smithsonite (ZnCO₃) [R3̄c, rhombohedral], +1.6% biaxial strain in the (0001) plane by DFT (PBEsol) (remark: without LO-TO splitting) -> highest zone-center phonon frequency 1386 cm⁻¹ [observed: unstrained ZnCO3 (R-3c): highest zone-centre phonon = 1408 cm⁻¹ (powder, Raman)]
Ga2PAs [P3m1], on the lattice of In2PAs by PET-OMAD-S+D3(BJ) (machine-learned potential) (remark: without LO-TO splitting) -> highest zone-center phonon frequency 262 cm⁻¹
Ta₅CrN₆ [P3̄1m, trigonal] by SevenNet-l3i5 (machine-learned potential) (remark: without LO-TO splitting) -> highest zone-center phonon frequency 600 cm⁻¹
InScAl₂N₄ [P4̄2m, tetragonal] by SevenNet-0 (machine-learned potential) (remark: without LO-TO splitting) -> highest zone-center phonon frequency 662 cm⁻¹